Within HSE03, tetragonal HfTiAg [P4/nmm, No. 129] is found to have a volume of 18.9 Å³ per atom.

hexagonal Zr4AuGaN2 [P-6m2, No. 187] was studied in DFT-r2SCAN, where its phonon-limited resistivity at 300 K equals 39.7 μΩ cm.

tetragonal Zr2AuAl2 [P4/mbm, No. 127] was studied in HISS, where its density of states within about 0.2 eV of the Fermi level equals 0.210 states/eV per atom.

Within GW (G0W0 from r2SCAN), monoclinic Ga2AlInP4 [Cm, No. 8] is found to have a calculated band gap of 1.26 eV.

tetragonal Hg4SSeTe2 [I-42m, No. 121] was studied in Stillinger-Weber (force field), where its bulk modulus equals 49 GPa.

Within PET-OMat-S (machine-learned potential), PdNiSi [P4/nmm] is found to have an elastic constant C44 of 62.29 GPa, a Poisson's ratio (Hill average) of 0.350, a longitudinal speed of sound in a polycrystal of 5.640 km/s, a transverse speed of sound in a polycrystal of 2.705 km/s and an elastic Debye temperature of 386.7 K.

Within DFT (LDA), rhombohedral YZrP2 [R-3m, No. 166] is found to have a density of states within about 0.2 eV of the Fermi level of 0.382 states/eV per atom and a mean Fermi velocity of 6.287 10⁵ m/s.

Within DFT (LDA), orthorhombic tin monosulfide [Cmc21, No. 36] is found to have a calculated smallest direct gap of 1.060 eV. Measurements on SnS (orthorhombic puckered-layer (Pmcn), Pnma) find a smallest direct gap of 1.28 eV (300 K, polarized reflection/transmission).

monoclinic Co2Ir2Ni [Cm, No. 8] was studied in PET-OMat-S (machine-learned potential), where its transverse speed of sound in a polycrystal equals 2.852 km/s and its elastic Debye temperature equals 407.9 K.

tetragonal WCo2Ni [P4/mmm, No. 123] was studied in DFT-r2SCAN, where its density equals 13.15 g/cm³, its mean distance to the nearest neighbour equals 2.507 Å, its lattice constant a equals 3.622 Å, its lattice constant c equals 3.468 Å and its mean distance from the Co site to its 12 nearest neighbours equals 2.525 Å.

Within DFT-PBEsol, trigonal PNSe [P32, No. 145] is found to have a bulk modulus of 45 GPa.

monoclinic Al2Ga3Sb2As3 [Cm, No. 8] was studied in DFT-r2SCAN (remark: doubtful), where its mean electronic relative permittivity equals 11.31 and its long-wavelength refractive index (mean over directions) equals 3.364.

Within PET-MAD-S 1.6 (machine-learned potential), rhombohedral BaPdH6 [R-3m, No. 166] is found to have a lowest optical phonon at the zone centre (negative if imaginary) of 105.2 cm⁻¹.

Ti3NiCu8 [P-3m1] was studied in PBEsol+SOC, where its density of states within about 0.4 eV of the Fermi level equals 0.718 states/eV per atom.

Hf2ZrWN4 [Pmm2] was studied in DFT-PBEsol (remark: without LO-TO splitting), where its highest zone-center phonon equals 667 cm⁻¹.

Within DFT (LDA), BaMgAu [P-6m2] is found to have a volume of 28.6 Å³ per atom.